AlIn2N3 in P-3m1, -1.6% (0001) biaxial strain by SCAN => energy relative to the unstrained cell 10.57 meV/atom, mean in-plane stress, positive in tension -8.718 GPa
Al2Ga3InP6 in P3m1 by PBEsol => volume 21 Å³/atom
InB3As2Sb2 in P-4m2 by HSE06 => calculated band gap 0.5 eV
Zn3MgS3Se in Amm2, -2% (001) biaxial strain by r2SCAN => lowest optical phonon at the zone centre (negative if imaginary) 63.01 cm⁻¹, mean electronic relative permittivity 5.210, long-wavelength refractive index (mean over directions) 2.283
half-Heusler RhZrSb, +0.5% (110) biaxial strain by SCAN+rVV10 => energy relative to the unstrained cell 0.824 meV/atom, mean in-plane stress, positive in tension 1.410 GPa
Sn8Cu2AgIn in I4/mmm by r2SCAN => density 7.169 g/cm³, mean distance to the nearest neighbour 2.837 Å, lattice constant a 6.536 Å, lattice constant c 14.09 Å, mean distance from the Ag site to its 8 nearest neighbours 2.973 Å
LiAlS2 in P63/mmc by G0W0+BSE => binding energy of the lowest direct exciton 0.364 eV, refractive index at 589 nm with excitons 2.351
15R-zinc sulfide, [1-100] axis strained uniaxially by -4.5% by PBEsol => lowest optical phonon at the zone centre (negative if imaginary) 45.92 cm⁻¹, mean electronic relative permittivity 6.083, long-wavelength refractive index (mean over directions) 2.466; vs measured: unstrained ZnS (phase not stated): electronic permittivity = 5, refractive index = 2.36 (at 600 nm)
Pb5SSe3Te in I4mm, -0.75% uniaxial strain along [001] by GFN1-xTB (tight binding) (remark: without LO-TO splitting) => top optical phonon 264 cm-1
TiAg2BaF8 in P2/m, +1.5% (100) biaxial strain by PBEsol => lowest optical phonon at the zone centre (negative if imaginary) 39.37 cm⁻¹, mean electronic relative permittivity 2.973, long-wavelength refractive index (mean over directions) 1.724
Ca3S2BrCl in Cm by HSE06 => bulk modulus 32 GPa
rock-salt TaC in Fm-3m, +1.6% biaxial strain in the (110) plane by r2SCAN => volume 11 Å³/atom; vs measured: unstrained TaC (Fm-3m): volume = 11.04 Å³/atom (diffraction)